First-principles data

* TaWMo$_{3}$As$_{5}$ (#156): PET-OMAD-S (machine-learned potential) atomic volume 16.0 A^3/atom
* NbWS$_{2}$Se$_{2}$ (#187): vdW-DF-cx atomic volume 19.7 A^3/atom
* PdCo$_{3}$GeSi$_{3}$ (#146), +2% biaxial strain in the (0001) plane: r2SCAN+rVV10 atomic volume 11.9 A^3/atom
* La$_{2}$NiGeO$_{6}$ (#148): PBE+U atomic volume 12.1 A^3/atom
* ordered HfSSe$_{0.5}$Te$_{0.5}$ (#8): DFT (LDA) atomic volume 23.3 A^3/atom
* bcc niobium: MACE-MPA-0 (machine-learned potential) atomic volume 18.2 A^3/atom [lab value: volume 18.56 Å³/atom (diffraction)]
* ordered Sn$_{0.125}$Ge$_{0.875}$Se (#8): optB88-vdW atomic volume 26.2 A^3/atom
* In$_{2}$AlAsSb$_{2}$ (#156), +1.6% biaxial strain in the (0001) plane: MACE-MPA-0 (machine-learned potential) atomic volume 32.3 A^3/atom
* Ge$_{3}$Hf$_{3}$N$_{8}$ (#174), -2% biaxial strain in the (0001) plane: PET-OMat-S (machine-learned potential) atomic volume 14.5 A^3/atom
* Ba2CaNb3O9 (Cmmm): DFT-PBEsol atomic volume 13.2 A^3/atom
* SnGeSiN4 (Pm), -2.4% biaxial strain in the (100) plane: DFT-PBEsol atomic volume 12.6 A^3/atom
* MoSSe (#187): PBE+D3(BJ) atomic volume 18.4 A^3/atom
* LiNbO3 (P21/c), +3% uniaxial strain along [010]: PET-MAD-S 1.6 (machine-learned potential) atomic volume 12.0 A^3/atom [lab value: unstrained LiNbO3 (R3c): volume 10.61 Å³/atom (293 K, diffraction)]
* ReSSe (R3m): r2SCAN+D3(BJ) atomic volume 18.7 A^3/atom
* mercury indium selenide (#82): PET-MAD-S 1.6+D3(BJ) (machine-learned potential) atomic volume 28.6 A^3/atom [lab value: volume 28.00 Å³/atom (diffraction)]
* B2 PdAl (Pm-3m): DFT-PBE atomic volume 14.6 A^3/atom